r²SCAN+rVV10 run on Cs3Li2Cl5 (Imm2) finished: V/N = 28.4 Å3/atom
DFT-r2SCAN run on Ti3NbAl2(02-21) (P-3m1) finished: surface energy = 2.33 J/m2
RPBE run on inverse perovskite Sc3InN, compare: mixture finished: RPBE equilibrium volume = 18.36 Å3/atom, E_form (GGA-RPBE) = -1.018 eV per atom [experimental value: volume 17.60 Å³/atom (diffraction)]
DFT-r2SCAN run on ScMn6AlGe5 (P-6m2) finished: ρ = 6.84 g/cm^3, decomposition energy (negative if stable) = 52 meV/atom, E_coh = 3.83 eV per atom, density of states at the Fermi energy = 0.48 per eV per atom
DD-RSH-CAM with spin-orbit coupling run on δ-SrSiO3 finished: calculated energy by which the lowest direct gap exceeds the band gap with the DD-RSH-CAM functional = 0.00 eV
r²SCAN+U run on double perovskite Ba2MnMoO6 finished: net spin moment = 0.00 Bohr magnetons per atom
DFT-r2SCAN run on Y2Te3(010) (Fddd) finished: surface energy = 0.39 J/m2
DFT-r2SCAN run on antifluorite Rb2O finished: ΔE (rutile) = 60 meV/atom
DFT-r2SCAN run on RbSr(CO3)F (P-6m2) finished: ρ = 3.60 g/cm^3, decomposition energy (negative if stable) = -9 meV/atom, E_coh = 5.40 eV per atom
DFT-r2SCAN run on CaCo2Si2 (I4/mmm) finished: net spin moment = 0.00 Bohr magnetons per atom
r²SCANh run on Ca4Sn3O10 (Cmce) finished: V/N = 14.4 Å3/atom
DFT-r2SCAN run on Rh8Pd(301) (I4/mmm) finished: electron work function = 5.16 eV
r²SCAN+rVV10 run on CaSnSe2 (I41/amd) finished: net spin moment = 0.00 Bohr magnetons per atom
HSE06, with r²SCAN's spin-orbit correction run on CuMg2InSe4 (I-42m), light: 638, lifetime: 1, gap: HSE06, bands: semilocal finished: calculated energy gap of the cell's light-absorbing material = 1.86 eV
PBEsol+DMFT at 600 K with a fixed double counting, paramagnetic run on Ta2CoB2 (Immm) finished: calculated paramagnetic-phase band gap from dynamical mean-field theory = 0.0 eV, mass enhancement m*/m from DFT+DMFT = 1.19, Sommerfeld constant per formula unit calculated within DMFT = 7.7 mJ/(mol K²), max. local √⟨m_z²⟩ (DMFT) = 1.47 μ_B, largest screened local moment along one axis from paramagnetic DMFT = 0.16 μ_B
DFT-HSE06 run on TlGe3SbTe5 (Cm) finished: calculated E_g (direct) = 0.45 eV
DFT-r2SCAN run on MnPd5(010) (Cmmm) finished: electron work function = 4.92 eV
DFT-r2SCAN run on NaFe4B4 (P42/n) finished: highest magnetic moment on any atom = 1.86 μ_B, μ_0M_s = 0.00 T, absolute DOS spin polarization at E_F = 0.00 %, energy advantage of parallel spin alignment over the best alternative arrangement = -17 meV per magnetic atom
r²SCAN+rVV10 run on (ClOF2)(AsF6) (Pna21) finished: bulk modulus B_0 = 18 GPa
DFT-r2SCAN run on Li2Fe12P7 (P-6) finished: shear modulus G = 78 GPa, E-modulus = 196 GPa
DFT-r2SCAN run on Zr5BN4(310) (I4/m) finished: surface energy = 1.58 J/m2
DFT-r2SCAN run on ScNbSi (P4/nmm) finished: formation enthalpy = -0.69 eV per atom
r²SCAN+rVV10 run on Li2CaSiO4(001) (I-42m) finished: surface energy = 1.18 J/m2
DFT-r2SCAN run on chalcopyrite CdGeP2 finished: net spin moment = 0.00 Bohr magnetons per atom
DFT-r2SCAN run on BeAlH5 (P21) finished: formation enthalpy = -0.07 eV per atom
DFT-r2SCAN run on Mn12Ge4N3 (P4/m) finished: V/N = 13.2 Å3/atom
r²SCAN+U run on 2H-CuAlO2 finished: V/N = 9.9 Å3/atom [experimental value: volume 9.99 Å³/atom (diffraction)]
DFT-HSE06 run on Pb4Se3S (P4/mmm) finished: calculated E_g (direct) = 0.68 eV
DFT-r2SCAN run on KBaP (F-43m) finished: shear modulus G = 12 GPa, E-modulus = 32 GPa
DFT-r2SCAN run on MgTe6O13(3-1-21) (R-3) finished: E_vac − E_VBM = 5.89 eV
AFQMC on the volume (with the RPA's size correction and r²SCAN's curve) run on AgAl3As2Se2 (P-4m2) finished: bulk modulus K calculated with AFQMC = 68.4 GPa, AFQMC equilibrium volume = 23.66 Å3/atom
DFT-r2SCAN run on Sr2SiO3Cl2 (I4/m) finished: bulk modulus B_0 = 63 GPa